Computed values

Li2Be2O3 in No. 12 by r²SCAN -> volume 8.0 Å³ per atom
Mg2Pd4SnSi in No. 166 by r²SCAN -> width of the clear window above the lowest plasmon 0.00 eV, width of the hyperbolic range of photon energy 0.00 eV, chroma C* 37, lightness L* 69, redness a* 34, yellowness b* 15
half-Heusler ZrPtSn by r2SCAN, of the electrons alone -> refractive index 3.948, birefringence 0.000
YSBr in No. 62 by HSE -> computed least direct gap 3.92 eV
CaMgZn in No. 62 by GGA-PBEsol -> density 3.01 g/cm³, states at Fermi level 0.58 per eV per atom
CsNbMoO6 in No. 9 by r²SCAN (remark: without LO-TO splitting) -> highest zone-center phonon frequency 946 cm⁻¹
tricarbon tetranitride in No. 63 by HSE -> computed band gap 2.49 eV
UMoCo2 in No. 17 by r²SCAN (remark: the magnetic order is undecided) -> net magnetic moment 0.00 μB per atom
YRh3Si2 in Imma by r2SCAN+rVV10, for the best-conducting or the mean polarisation -> energy of the lowest plasmon for the best-conducting or the mean polarisation 19.34 eV
GaAlGeO5 in Cc by r2SCAN, averaged at 300 K -> mean hole mass 2.33 mₑ
PbNbSe2 in No. 187 by r²SCAN -> net magnetic moment 0.00 μB per atom
BaHgTiSe4 in No. 82 by r²SCAN -> density 5.40 g/cm³, energy above competing phases 75 meV/atom, cohesive energy 3.73 eV/atom
Cd3AsCl3 in No. 164 by HSE -> computed least direct gap 2.54 eV
LiAgTe in No. 129 by PBEsol, quasi-harmonic to first order -> mean linear thermal expansion at 300 K by PBEsol 33.9 10⁻⁶/K, mean Grüneisen parameter at 300 K by PBEsol 1.98, thermal pressure coefficient at 300 K by PBEsol 3.71 MPa/K
LaNi2Bi2 in P4/nmm by r²SCAN -> formation energy -0.43 eV per atom
La2NI2Cl in Ibam by DD-r2SCANH with spin-orbit coupling -> computed band gap 4.39 eV
Rb2AgCeCl6 in Fm-3m by time-dependent LDA -> main peak of electron energy loss by TDDFT 24.8 eV
CaTiN2 in No. 194 by HSE -> computed least direct gap 2.04 eV
Ba2CdTe in No. 225 by r2SCAN+rVV10 -> volume 36.5 Å³ per atom
MgIn2Te3 in Immm, wavelength: 1064, thickness: 10 by PBEsol, for the best-conducting or the mean polarisation -> energy of the lowest plasmon for the best-conducting or the mean polarisation 1.36 eV
In2Se3 in R3m by HSE -> computed least direct gap 1.48 eV [observed: band gap = 1.25 eV (alpha (3R), rhombohedral layered, 300 K, scanning tunnelling spectroscopy)]
CaPdN in No. 123 by r2SCAN+rVV10 -> density 5.54 g/cm³, energy above competing phases 60 meV/atom, cohesive energy 4.47 eV/atom, states at Fermi level 0.52 per eV per atom
RbCdHfF7 in No. 63 by r²SCAN -> electronic permittivity 2.22, lowest optical vibration at Γ -41 cm⁻¹, highest vibration at Γ, with the longitudinal shift 599 cm⁻¹
Th2RhAu in No. 11 by r²SCAN -> formation energy -0.84 eV per atom
MgPdSn in P63mc, wavelength: 633, thickness: 10 by GGA-PBEsol -> chroma C* 5, share of sunlight that a flat surface absorbs 31 %, share of daylight that a film 10 nm thick passes 27 %, width of the hyperbolic range of photon energy 0.00 eV
Na3HSe2 in No. 161 by r²SCAN -> net magnetic moment 0.00 μB per atom
Bi2Sn2Se5 in No. 12 by r2SCAN+rVV10 -> computed least direct gap 0.39 eV
ErCd2In in No. 63 by r²SCAN (remark: 4f moments left out) -> net magnetic moment 0.00 μB per atom
BaSiH6 in No. 166 by HSE -> computed band gap 3.05 eV
orthorhombic Ca3AsN by HSE -> computed band gap 1.70 eV
YGeSb in Cmcm by r2SCAN+rVV10 -> net magnetic moment 0.00 μB per atom
In4Sn in No. 156 by r2SCAN+rVV10, for the best-conducting or the mean polarisation -> energy of the lowest plasmon for the best-conducting or the mean polarisation 11.64 eV